Computed values

Crystal; Symmetry; Functional; Remark; Magnetic moment [Bohr magnetons per atom]; lab value
Heusler Ni₂TiAl; -; r2SCAN-L; -; 0.0; -
B1 FeO; -; r2SCAN+D3; in its own antiferromagnetic order; 0.0; -
Cu₂MnIn; Fm3̄m, no. 225; vdW-DF-cx; -; 0.9; saturation moment per atom 1 μB
TiNiSb; F-43m; vdW-DF3-opt2; -; 0.0; -
TiOCl; Pmmn, no. 59; vdW-DF3-opt2; -; 0.0; -
EuZnGeS₄; Fddd, no. 70; B3LYP; -; 0.5; -
tetragonal KO2; I4/mmm; PBE0; in its own antiferromagnetic order; 0.0; -
delafossite CuFeO₂; -; revPBE+D3; in its own antiferromagnetic order; 0.0; saturation moment per atom 1.25 μB (delafossite, rhombohedral, powder, in a saturating field, 8 K, pulsed-field magnetization)
full-Heusler Mn₂VAl; -; LAK; -; 1.1; saturation moment per atom 0.5 μB (L2_1 Heusler)
B2 HfRh; -; r2SCAN+rVV10; -; 0.0; -
beta-MnS; F4̄3m, no. 216; r²SCAN; in its own antiferromagnetic order; 0.0; -
monoclinic CuO; C2/c; HSE06+D3; in its own antiferromagnetic order; 0.0; -
rock-salt VO; Fm3̄m, no. 225; HSE06+D3; in its own antiferromagnetic order; 0.0; -
ErFeO₃; Pnma, no. 62; r2SCAN+rVV10; "in its own antiferromagnetic order; 4f moments left out"; 0.0; -
Ti₅Si₃; P6₃/mcm, no. 193; DFT-LDA; -; 0.0; -
BaMn₂Sb₂; I4/mmm, no. 139; optB88-vdW; in its own antiferromagnetic order; 0.0; -
V2GeC; P63/mmc; MS2; -; 0.0; -
CdCl2-type NiI₂; R3̄m, no. 166; optB88-vdW; in its own antiferromagnetic order; 0.0; -
B2 ZrCo; -; vdW-DF2; in its own antiferromagnetic order; 0.0; -
Fe₂B₂O₅; P1̄, no. 2; DFT-LDA; in its own antiferromagnetic order; 0.0; -
Cs₂KMnF₆; Fm3̄m, no. 225; optB86b-vdW; -; 0.4; -
Zr₂Co; I4/mcm, no. 140; GGA-PBEsol; -; 0.0; -
γ′-Ni3Al; Pm-3m; GGA-PBE; -; 0.2; saturation moment per atom 0.0575 μB (L12)
LuMnO₃; P6₃cm, no. 185; vdW-DF2; in its own antiferromagnetic order; 0.0; -